Simulation summary

Compound  Space group  Case  Method  Remark  Result  expt.
SnSeTe  -  nanosheet  WC  doubtful  vacuum work function 5.3 eV  -
InAlBN₃  P3m1  -  PET-OMat-S (machine-learned potential)  without LO-TO splitting  top zone-centre optical mode 1191 cm^-1  -
t-ZrO₂  -  -4.5% biaxial strain in the (100) plane  mBJ  -  orientationally averaged effective hole mass (harmonic average) 1.436 mₑ  -
Ba₂Ge  Pnma  +2% uniaxial strain along [100], other dimensions held  DFT-PBE  -  strain energy per atom 1.532 meV/atom; uniaxial stress (tension positive) 0.629 GPa  -
HgZnS2  P3m1  -  Stillinger-Weber (force field)  -  mean atomic volume 22 Å^3/atom  -
ordered W₀.₈Mo₀.₂N  P6̄m2  -2% biaxial strain in the (0001) plane  DFT-PBEsol  -  mean atomic volume 10 Å^3/atom  -
GeSb₂Se₄  -  nanosheet  HSE06@PBE  doubtful: the step to a band edge, which was taken from another method's bands, may not hold here  computed bandgap energy 0.4 eV  -
NbWGe₂Si₂  Cm  +1% biaxial strain in the (001) plane  DFT-r2SCAN  -  electronic density of states near the Fermi level (within about 0.2 eV) 0.248 states/eV per atom  -
TiV₂NbO₈  Cmm2  +4.5% shear strain between [001] and [100]  SevenNet-0 (machine-learned potential)  -  strain energy per atom 1.981 meV/atom; shear stress component 2.160 GPa  -
Co2PI  P-6m2  -  PET-OMat-S (machine-learned potential)  -  lowest optical-branch frequency at the BZ center (negative for an imaginary mode) 67.45 cm^-1  -
YSc₂N₃  Immm  -  PET-OMAD-S (machine-learned potential)  -  VRH shear modulus G 141.0 GPa; Young's modulus (Voigt–Reuss–Hill average) 338.3 GPa; Poisson's ratio (Voigt–Reuss–Hill average) 0.200; isotropic aggregate VP 8.666 km/s; transverse elastic wave velocity in the polycrystal 5.308 km/s; Debye temperature ΘD from the average sound velocity 757.5 K  -
zinc-blende Si₀.₅Ge₀.₅  F4̄3m  -1% uniaxial strain along [111]  DFT (LDA)  -  orientationally averaged effective hole mass (harmonic average) 0.141 mₑ; strain energy per atom 1.140 meV/atom; uniaxial stress (tension positive) -1.777 GPa  -
Na₂PtC₂  P3̄m1  -  DFT-PBEsol  -  volumetric mass density 4.848 g/cm3; mean nearest-neighbour distance 1.962 Å; cell length a 4.504 Å; unit-cell edge length c 5.170 Å; average Na-site bond length (3 nearest neighbors) 2.657 Å  a = 4.503, c = 5.205 Å (powder)
CaSbBr  Fmmm  -  revPBE+D3(BJ)  -  formation enthalpy -1.3 eV atom⁻¹  -
ordered Mg₀.₄Zn₀.₆O  Imm2  -  DFT-PBEsol  -  lowest optical-branch frequency at the BZ center (negative for an imaginary mode) 87.35 cm^-1  -
Ca₃AsSb  Pmm2  +2% biaxial strain in the (001) plane  DFT (LDA)  doubtful  orientationally averaged effective hole mass (harmonic average) 0.693 mₑ  -